Simulation summary

Crystal  Symmetry  Case  lab value  Functional  Result
monoclinic ordered In0.5GaAl0.5NAs  Pm, #6  at 2 GPa  -  r2SCAN  cell parameter a 6.350 angstrom; unit-cell parameter b 3.542 angstrom; cell length c 6.360 angstrom; calculated density 5.608 g/cc; average nearest-neighbour interatomic distance 2.120 angstrom; smallest first-neighbour distance of arsenic 2.331 angstrom
Cs2TiSe3  Cmcm  +1% biaxial strain in the (010) plane  -  HSE06  cell parameter a 13.26 angstrom; unit-cell parameter b 9.393 angstrom; cell length c 6.939 angstrom; calculated density 4.232 g/cc; average nearest-neighbour interatomic distance 2.837 angstrom; smallest first-neighbour distance of selenium 2.341 angstrom
trigonal Sc2Hf3N4  P-3m1, #164  -  -  r2SCAN  cell parameter a 3.200 angstrom; cell length c 12.96 angstrom; calculated density 9.847 g/cc; average nearest-neighbour interatomic distance 2.238 angstrom
monoclinic YAgSn2S4  P2/m, #10  -1% uniaxial strain along [001]  -  r2SCAN  cell parameter a 6.889 angstrom; unit-cell parameter b 4.029 angstrom; cell length c 7.039 angstrom; calculated density 5.060 g/cc; average nearest-neighbour interatomic distance 2.799 angstrom; smallest first-neighbour distance of yttrium 2.749 angstrom
tetragonal Al3PAs2  I-4m2, #119  -  -  r2SCAN  cell parameter a 3.967 angstrom; cell length c 16.81 angstrom; calculated density 3.287 g/cc; average nearest-neighbour interatomic distance 2.419 angstrom
orthorhombic RaMg2SeS2  Immm, #71  -  -  HSE06  cell parameter a 4.216 angstrom; unit-cell parameter b 5.313 angstrom; cell length c 13.32 angstrom; calculated density 4.651 g/cc; average nearest-neighbour interatomic distance 2.666 angstrom; S–neighbour distance averaged over the 2 closest atoms 2.500 angstrom
orthorhombic LaI3 (lanthanum iodide)  Cmcm, #63  -  a = 4.37 Å (powder, Debye-Scherrer X-ray diffraction, on the paper's own axes), density = 5.6 g/cm³ (orthorhombic, 298 K)  r2SCAN+D3(BJ)  cell parameter a 4.434 angstrom; unit-cell parameter b 14.10 angstrom; cell length c 10.09 angstrom; calculated density 5.469 g/cc; average nearest-neighbour interatomic distance 3.248 angstrom; I–neighbour distance averaged over the 2 closest atoms 3.267 angstrom
CaSnO3  R-3  -  a = 5.487, c = 15.287 Å (diffraction); CaSnO3 (perovskite type, Pnma): density = 5.572 g/cm³ (X-ray cell volume)  r2SCAN  cell parameter a 5.502 angstrom; cell length c 15.30 angstrom; calculated density 5.136 g/cc; average nearest-neighbour interatomic distance 2.102 angstrom; smallest first-neighbour distance of oxygen 2.055 angstrom; longest center-to-vertex distance in the O coordination polyhedron 2.458 angstrom
orthorhombic ordered Sc0.25In0.5Al0.25N  Cmmm, #65  -  -  r2SCAN  cell parameter a 6.354 angstrom; unit-cell parameter b 8.966 angstrom; cell length c 3.191 angstrom; calculated density 6.532 g/cc; average nearest-neighbour interatomic distance 2.188 angstrom; smallest first-neighbour distance of nitrogen 2.102 angstrom
HfZr2N  C2  -  -  r2SCAN  cell parameter a 5.609 angstrom; unit-cell parameter b 9.789 angstrom; cell length c 5.245 angstrom; calculated density 8.649 g/cc; average nearest-neighbour interatomic distance 2.250 angstrom; angle between the a and c axes of the conventional cell 90.79 degrees
trigonal ZrSn2S5Se  P3m1, #156  -0.8% biaxial strain in the (0001) plane  -  r2SCAN+D3(BJ)  cell parameter a 3.661 angstrom; cell length c 17.97 angstrom; calculated density 4.522 g/cc; average nearest-neighbour interatomic distance 2.578 angstrom; smallest first-neighbour distance of selenium 2.663 angstrom; longest center-to-vertex distance in the Se coordination polyhedron 2.663 angstrom
tetragonal BeHg3S4  I-42m, #121  -  -  HSE06  cell parameter a 5.651 angstrom; cell length c 11.19 angstrom; calculated density 6.870 g/cc; average nearest-neighbour interatomic distance 2.289 angstrom; smallest first-neighbour distance of mercury 2.550 angstrom; longest center-to-vertex distance in the Hg coordination polyhedron 2.577 angstrom